DFT results

| Crystal | Space group | System | Functional | Remark | Result | experiment |
|---|---|---|---|---|---|---|
| LaB2O4Cl | P-1 | - | DFT (PBEsol) | - | formation enthalpy -2.77 eV atom⁻¹ | - |
| Li4MgNiSn2 | P-4m2, tetragonal | - | r2SCAN meta-GGA | - | bulk modulus K 49 GPa | - |
| rubidium hexafluorohafnate (Rb2HfF6) | R-3, rhombohedral | - | PBE0 | - | atomic volume 29.7 A^3/atom | Rb2HfF6 (P-3m1): volume 17.43 Å³/atom (diffraction) |
| La2CuIrO6 | P21/c | - | r2SCAN meta-GGA | - | magnetic moment per atom 0.20 μB per atom | - |
| La2PdSe4 | I4/mmm | - | r2SCAN+rVV10 | - | atomic volume 26.7 A^3/atom | - |
| Co3MnO4 | Pmn21, orthorhombic | element: Co | PBEsol+U+V (U and V by linear response) | - | energy gap at the PBEsol+U+V level 1.61 eV | - |
| MnFe4Al2Si | P4/mmm, tetragonal | - | DFT (PBEsol) | - | magnetic moment per atom 0.00 μB per atom | - |
| W3N5H3 | R3m | - | r2SCAN meta-GGA | - | magnetic moment per atom 0.00 μB per atom | - |
| Na2MnCl6 | R3 | - | r2SCAN+U | - | formation enthalpy -1.48 eV atom⁻¹ | - |
| Cs2KCu3F12 | C2/m, monoclinic | - | r2SCAN meta-GGA | - | formation enthalpy -2.21 eV atom⁻¹ | - |
| Cs2Ta3I5Cl4 | C2/m, monoclinic | - | rev-vdW-DF2 | - | magnetic moment per atom 0.00 μB per atom | - |
| silver(I) carbonate (Ag2CO3) | Cmcm, orthorhombic | - | optB86b-vdW | - | ρ 5.85 g/cc; ΔE vs. competing phases 29 meV atom⁻¹ | Ag2CO3 (P21/m): density 6.1 g/cm³ |
| CsRuNb2S3 | Pm, monoclinic | - | r2SCAN+rVV10 | - | formation enthalpy -1.06 eV atom⁻¹ | - |
| lithium hydroxide (LiOH) | P4/nmm, tetragonal | - | r2SCAN+rVV10 | - | calculated monolayer Eg,dir − Eg 0.00 eV; single-layer E_vac − E_VBM (E_vac − EF for a metal) 5.44 eV; work function difference ΔΦ between the two faces of a free-standing layer 0.00 eV; calculated Eg(monolayer) − Eg(bulk) -0.20 eV; isolated-layer net areal moment density m/A 0 μB per nm² | - |
| VMnSb | P4/nmm | - | r2SCAN meta-GGA | the magnetic order is undecided | maximum on-site magnetic moment 3.56 μ_B; magnetisation μ0M 0.21 T; absolute DOS spin polarization at EF 81 % | - |
| CsLiZn2Br6 | I4/mcm, tetragonal | - | DD-RSH-CAM with spin-orbit coupling | - | calculated energy gap 7.30 eV | - |
| NiPd3 | R-3m, rhombohedral | - | r2SCAN meta-GGA | - | magnetic moment per atom 0.47 μB per atom | - |
| Hg3Ga4Se9 | C2, monoclinic | - | an optimally tuned hybrid with spin-orbit coupling | - | calculated energy gap 1.72 eV | - |
| rubidium metavanadate (RbVO3) | Pbcm, orthorhombic | - | r2SCAN meta-GGA | - | shear modulus μ 14 GPa; Young's modulus E 35 GPa | - |
| Er2RhIr | P4/mmm, tetragonal | - | r2SCAN meta-GGA | - | ρ 13.67 g/cc; ΔE vs. competing phases 13 meV atom⁻¹; DOS at the Fermi level 0.43 per eV per atom | - |
| layered lithium chromium oxide | R-3m, rhombohedral | - | r2SCAN meta-GGA | - | ρ 4.36 g/cc; energy of cohesion 5.12 eV atom⁻¹ | - |
| RbLaMg7As6 | R3, rhombohedral | - | r2SCAN with spin-orbit coupling | - | r2SCAN+SOC band gap 1.64 eV | - |
| K2AgF4 | P21/c | bands: r2scan | r2SCAN meta-GGA | - | bandwidth of the frontier d states 0.14 eV; dominant hopping parameter t for the frontier d bands 0.013 eV; number of dimensions spanned by the strong hopping paths 2; energy spread of the frontier d-orbital levels 0.00 eV | - |
| Li2MgTiO4 | Pmn21 | - | r2SCAN meta-GGA | - | magnetic moment per atom 0.00 μB per atom | - |